Computed values

| crystal | symmetry | system | lab value | theory | remark | result |
|---|---|---|---|---|---|---|
| rock-salt cadmium telluride | Fm3̄m | - | CdTe (F-43m): highest zone-centre phonon = 141 cm⁻¹ (Raman scattering) | PET-OMat-S (machine-learned potential) | without LO-TO splitting | ω_max(Γ) 65 cm⁻¹ |
| ordered Cd₀.₂Zn₀.₈Se | I4̄m2 | -3% biaxial strain parallel to (100), zero out-of-plane strain | - | DFT (PBEsol) | - | effective mass of electrons 0.09 m0 |
| ordered PbTe₀.₅Se₀.₅ | P4/mmm | - | - | PET-MAD-S 1.6 (machine-learned potential) | doubtful: it includes the strain energy of another functional's geometry | E_form -0.57 eV/atom |
| Rb₂Mg₈YLuSb₈ | C2/m | (001) biaxial strain, ε = -1% | - | DFT (PBEsol) | - | strain energy 1.422 meV/atom; ⟨σ∥⟩ (tension positive) -0.787 GPa |
| ordered HgS₀.₅Se₀.₅ | P4̄m2 | - | - | Stillinger-Weber (force field) | - | shear modulus (VRH average) 21.27 GPa; E_VRH 56.99 GPa; C11 90.50 GPa; C12 38.99 GPa; C13 48.67 GPa; C33 80.32 GPa |
| In₂CS | P3m1 | - | - | PW91 | doubtful: it includes the strain energy of another functional's geometry | E_form 0.25 eV/atom |
| MoCo₂Ni | Pmm2 | - | - | DFT (PBE) | - | net spin moment 0.53 μB/atom |
| vanadium mononitride | P6̄2m | - | VN (Fm-3m): volume = 8.79 Å³/atom (diffraction) | PET-OMat-S (machine-learned potential) | - | volume 9.4 Å^3/atom |
| δ′-niobium mononitride | - | +1.6% biaxial strain parallel to (0001), zero out-of-plane strain | - | MACE-MPA-0 (machine-learned potential) | - | min. optical phonon freq. at Γ (imag. as negative) 176.3 cm⁻¹ |
| RhPd₂Ni | Pmm2 | - | - | PET-OMat-S (machine-learned potential) | - | B0 176 GPa |
| Ga₂AlN₃ | P6₃mc | -3% biaxial strain parallel to (101̄0), zero out-of-plane strain | Ga2AlN3 (alloy, P63mc): band gap = 4.09 eV (film, photoluminescence peak) | HSE06@PBE | - | calculated direct gap Eg,dir 4.293 eV |
| AgInPBr | P2/m | pressurized to 1.5 GPa | - | DFT (PBEsol) | - | lattice parameter a 6.819 angstrom; lattice parameter b 3.871 angstrom; lattice parameter c 9.658 angstrom; density ρ 6.530 g/cm3; average distance from each atom to its closest neighbor 2.640 angstrom; minimum first-shell distance around Br 2.741 angstrom |